Calculated properties

According to r²SCAN+rVV10, monoclinic Mo5O14Cl2 (Cm, #8) has a calculated band gap of 2.0 eV.
At the DFT-PBE level, orthorhombic Ga2Fe (Fddd, #70) shows a formation energy of -0.1 eV/atom.
According to r²SCAN+rVV10, orthorhombic MnNa2Te2 (Ibam, #72) has a magnetic moment of 0.0 μB/atom.
At the DFT-r2SCAN level, orthorhombic AlLi3SiO5 (Pna2_1, #33) shows a density of 2.61 g/cm³, an energy above competing phases of 54 meV/atom and a cohesive energy of 5.50 eV/atom.
According to DFT-PBE, trigonal In2Eu (P-3m1, #164) has a largest atomic moment of 6.88 μB, a magnetisation of 0.98 T, a size of the spin polarisation at Fermi level of 31 % and a lead of parallel spins over the best other order of 3 meV per magnetic atom.
According to HSEsol, monoclinic SrBaP2Se6 (P2_1, #4) has a calculated band gap of 3.2 eV.
According to r²SCAN+U fit to orders, monoclinic FeNiF6 (P2_1/c, #14) (transition: Néel) has a Curie-Weiss temperature by the fit to orders of -288 K.
At the DFT-PBE level, MnCoP (Pnma) shows a volume of 11 Å³/atom. In experiments on it, the volume is 11.64 Å³/atom (diffraction).
At the r²SCAN+rVV10 level, KLi3S2 (P-3m1) shows a density of 1.92 g/cm³, an energy above competing phases of 46 meV/atom and a cohesive energy of 3.42 eV/atom.
At the r²SCAN+rVV10 level, tetragonal NH4Br2 (I4mm, #107) shows a magnetic moment of 0.0 μB/atom.
At the DFT-r2SCAN level, tetragonal Os4PaB4 (P4_2/n, #86) shows a formation energy of -0.4 eV/atom.
At the r²SCAN+U level, hexagonal Mn3BaO4 (P6_3mc, #186) shows a largest atomic moment of 3.97 μB, a magnetisation of 0.00 T and a lead of parallel spins over the best other order of -91 meV per magnetic atom.
According to DFT-r2SCAN, cubic NbScF6 (Fm-3m, #225) has a largest atomic moment of 0.99 μB and a magnetisation of 0.00 T.
At the r²SCAN+U+rVV10 level, triclinic NaMn2O4H (P-1, #2) shows a magnetic moment of 0.0 μB/atom.
At the r²SCAN+rVV10 level, orthorhombic barium titanium sulfide (Cmc2_1, #36) shows a magnetic moment of 0.0 μB/atom.
At the r²SCAN+U level, CsFeO2 (P63mc) shows a largest atomic moment of 3.67 μB, a magnetisation of 0.00 T and a lead of parallel spins over the best other order of -364 meV per magnetic atom. When CsFeO2 (Pbca) is measured, the ordered moment is 3.9 μB (for Fe, neutron powder diffraction).
At the r²SCAN+U+rVV10 level, monoclinic manganese oxyhydroxide (Cc, #9) shows a calculated band gap of 1.7 eV.
According to DFT-PBE, Bi2SnO2F4 (Cmcm) has a formation energy of -1.9 eV/atom.
At the r²SCAN+U level, clinopyroxene CrNaGe2O6 shows a volume of 11 Å³/atom. In the lab, it shows a volume of 11.41 Å³/atom (295 K, diffraction).
At the r²SCAN+U level, monoclinic NiZnLiF6 (Pc, #7) shows a volume of 11 Å³/atom.
According to DFT-r2SCAN, orthorhombic Rh2UB4 (Immm, #71) (spin-paired calculation) has a density of 10.80 g/cm³, a cohesive energy of 6.24 eV/atom and a states at Fermi level of 0.779 per eV per atom.
According to DFT-r2SCAN, tetragonal V5C4 (I4/m, #87) has a density of 5.70 g/cm³, an energy above competing phases of 35 meV/atom, a cohesive energy of 6.60 eV/atom and a states at Fermi level of 0.54 per eV per atom.
According to DFT-r2SCAN, tetragonal Au3LaSi (I4mm, #107) has a shear modulus of 20 GPa and a Young's modulus of 56 GPa.
According to r²SCAN+rVV10, tetragonal InKSe2 (I4/mcm, #140) has a magnetic moment of 0.0 μB/atom.
According to DFT-HSE06, hexagonal BiLi5I2 (P6_3/mmc, #194) has a calculated least direct gap of 2.31 eV.
At the DFT-r2SCAN level, monoclinic MoVKO6 (Cm, #8) shows a formation energy of -2.3 eV/atom.
According to DFT-r2SCAN, orthorhombic TiCaN2 (Pmmn, #59) has a volume of 13 Å³/atom. Experimentally, TiCaN2 (Pmmn) has a volume of 13.41 Å³/atom (293 K, diffraction).
According to rev-vdW-DF2, trigonal calcium hydroxide bromide (P3m1, #156) has a magnetic moment of 0.0 μB/atom.
According to DFT-PBE, cubic MnTi3N (Pm-3m, #221) has a volume of 14 Å³/atom.
At the DFT-HSE06 level, tetragonal AlLaCaO4 (I4mm, #107) shows a calculated band gap of 4.6 eV.
According to r²SCAN+rVV10, Ni16V6Si7 G-phase has a formation energy of -0.5 eV/atom.
At the DFT-PBE level, cubic Ga2Ni6B (Fm-3m, #225) shows a shear modulus of 51 GPa and a Young's modulus of 139 GPa.